MgSeO4 in I-4, -0.75% biaxial strain in the (001) plane | r²SCAN+D4 | average electronic part of the relative permittivity 2.117 | mean long-wavelength refractive index 1.455 | refractive index difference ne − no 0.006
anatase (titanium(IV) oxide) | HSE06 | calculated energy band gap 3.62 eV; vs expt.: band gap 3.3 eV (anatase, approximate value)
GaAl2SbP2 in Cm, no. 8 | HSE06 | calculated smallest direct gap 1.440 eV
t-hafnium(IV) oxide, at 5 gigapascals | r2SCAN | bulk modulus 231 GPa; vs expt.: HfO2 (PbCl2 type, Pnma) at ambient pressure: bulk modulus 340 GPa
HfNbV2C4 in Pmm2 | LDA | density of electronic states g(E) within roughly 0.2 eV on either side of the Fermi level 0.440 states/eV per atom
Cu2InAlTe4 in I-4 | PET-MAD-S 1.6+D3(BJ) (machine-learned potential) | bulk modulus 52 GPa
CdInGaSe2Te2 in C2, at 4 GPa | PET-MAD-S 1.6 (machine-learned potential) | cell volume per atom 28.2 Å³ per atom
Ba2CoZnO2Se2 in P3m1 | HSE06 (remark: not the ground state) | cell volume per atom 23.0 Å³ per atom
CsKMgSe2 in I-4m2, no. 119 | LDA (remark: without LO-TO splitting) | highest Γ-point phonon frequency 260 1/cm
InGe2 in C2/m, no. 12 | PBEsol | density of electronic states g(E) within roughly 0.4 eV on either side of the Fermi level 0.449 states/eV per atom
KLiBeTe2 in P3m1, no. 156 | r2SCAN | cell volume per atom 27.2 Å³ per atom
BaPdSnSi2 in I4mm, no. 107 | PBEsol | density of electronic states g(E) within roughly 0.2 eV on either side of the Fermi level 0.354 states/eV per atom | VRH shear modulus G 41.15 GPa | Hill-averaged Young's modulus 105.5 GPa | elastic stiffness c11 132.4 GPa | elastic stiffness c12 56.09 GPa | elastic stiffness c13 55.74 GPa
delafossite LaCuO2, +2.4% (0001) biaxial strain | r2SCAN (remark: without LO-TO splitting) | highest Γ-point phonon frequency 648 1/cm; vs expt.: unstrained LaCuO2 (3-layer polytype, R-3m): highest zone-centre phonon 652 cm⁻¹ (powder, Raman)
burnt lime in P6_3mc, no. 186 | HSE06 | calculated smallest direct gap 4.607 eV; vs expt.: CaO (Fm-3m): smallest direct gap 7.08 eV (assigned to Γ though others put the least direct gap at X, at an unstated temperature)
AuCu4 in I4/mmm, no. 139 | HSE06 (remark: without LO-TO splitting) | highest Γ-point phonon frequency 212 1/cm
Ba2SrPbSe4 in P2/m, +2.25% biaxial strain in the (001) plane, other dimensions held | r2SCAN | energy difference ΔE with respect to the unstrained lattice 9.726 meV per atom | average in-plane stress (σxx + σyy)/2 (tensile > 0) 1.982 GPa